Simulation summary

When La₄Ni₈AgPtSb₆ (I4̄2m) is calculated with r²SCAN, the calculated density is 8.728 g/cm3, the average nearest-neighbor distance is 2.670 angstrom, the lattice parameter a is 6.230 angstrom, the unit-cell parameter c is 20.18 angstrom and the mean Pt-site bond distance (CN = 4) is 2.504 angstrom.
When CoMgIn₃ (Pm3̄m) is calculated with HSE (remark: doubtful: it includes the strain energy of another functional's geometry), the E_f is 0.18 eV per atom.
We ran r²SCAN on YScSb (I4/mmm) (remark: without LO-TO splitting) and found that its ω_max(Γ) is 240 cm-1.
We ran HISS on FePd₃Au (Cmcm) (using the FePd₃Cu cell parameters) (remark: doubtful: it relaxed to a cell whose proportions differ from the given one's by over 8%) and found that its D(E) averaged from about 0.2 eV below to about 0.2 eV above EF is 0.229 states/eV per atom, its spin polarization ratio near the Fermi energy is -5.53 % and its maximum spin magnetic moment on a single atom is 3.658 μB.
We ran GGA-PBEsol on SrNiGa₂ (Cmcm) and found that its E_f is -0.45 eV per atom.
When Be₂Ag₄SiGeS₈ (Amm2) is calculated with PET-MAD-S 1.6 (machine-learned potential), the average volume per atom is 19.4 A^3/atom.
We ran MS2 on Ti₆CdSn (Pmm2) and found that its D(E) averaged from about 0.2 eV below to about 0.2 eV above EF is 0.887 states/eV per atom.
We ran GGA-PBEsol on NaCdF₃ (R3c) (using the NaHgF₃ cell parameters) and found that its Hill shear modulus is 21.11 GPa, its VRH-averaged elastic modulus E is 54.84 GPa, its elastic stiffness constant C11 is 76.90 GPa, its elastic stiffness constant C12 is 35.10 GPa and its elastic stiffness constant C13 is 32.22 GPa.
Measurements on unstrained Ni (Fm-3m) find a volume of 10.94 Å³/atom (diffraction). When Ni (Fm-3m) (-1.5% uniaxial strain along [111]) is calculated with MACE-MPA-0 (machine-learned potential), the average volume per atom is 10.8 A^3/atom.
When Hf₄BN₃ (Pm3̄m) is calculated with r²SCAN, the E_f is -1.75 eV per atom.
When HfOSe (P4/nmm) (ε_biax = -2.25% in the (110) plane, all other strains zero) is calculated with MACE-MPA-0 (machine-learned potential), the total energy per atom referenced to zero strain is 20.59 meV/atom and the average in-plane normal stress (+ tensile, − compressive) is -10.78 GPa.
When Mg₂Ir₃Ga (R3̄m) is calculated with r²SCAN, the theoretical band gap Eg is 0.00 eV.
When Sc₃Au₄ (I4/mmm) is calculated with HSE, the average volume per atom is 19.5 A^3/atom.
We ran GGA-PBEsol on Ti4MgSiC2 (P-6m2) and found that its softest optical mode frequency at q = 0 (negative if unstable) is 86.88 cm-1.
When Ba₂TiBiSe₆ (R3̄) is calculated with HSE (remark: doubtful: the average over energy may be far from the value at the Fermi level itself, and can even change the other way), the D(E) averaged from about 0.2 eV below to about 0.2 eV above EF is 0.468 states/eV per atom.
We ran r²SCAN on Ba₃ScFe₂O₉ (P3̄m1) and found that its lattice parameter a is 5.641 angstrom, its unit-cell parameter c is 6.912 angstrom, its calculated density is 6.213 g/cm3 and its average nearest-neighbor distance is 2.100 angstrom.
When CsMnFeCl6 (P-31m) is calculated with GGA-PBEsol, the average volume per atom is 29.4 A^3/atom.
We ran GGA-PBEsol on K2CaPbCl6 (Fm-3m) and found that its theoretical minimum direct band gap is 4.126 eV.
We ran vdW-DF-cx on MgMn₂SnO₆ (R3) and found that its maximum spin magnetic moment on a single atom is 4.160 μB.
We ran GGA-PBEsol on ordered ZnS₀.₅Se₀.₅ (R3m) (P = 1.5 GPa) and found that its directionally averaged hole effective mass (harmonic mean) is 0.283 m₀.
When cooperite (platinum(II) sulfide) ((001) biaxial strain, ε = +0.75%) is calculated with GGA-PBEsol, the softest optical mode frequency at q = 0 (negative if unstable) is 107.3 cm-1.
When Hf2Ni4ZnGa (P-31m) is calculated with r²SCAN, the D(E) averaged from about 0.4 eV below to about 0.4 eV above EF is 0.557 states/eV per atom and the relative energy E_rel (reference: P3̄m1 ordering) is -0.406 meV/atom.
We ran HSE on Pb₂SnSTeSe (Cm) (remark: doubtful: it includes the strain energy of another functional's geometry) and found that its E_f is -0.44 eV per atom.
We ran TM on ScSiO (R3̄m) and found that its average volume per atom is 14.6 A^3/atom.